Computed values

orthorhombic LiMgVO₄ [#63] by PBE+U => cell volume per atom 11 Å³ per atom; vs experimental value: volume 10.80 Å³/atom (293 K, diffraction)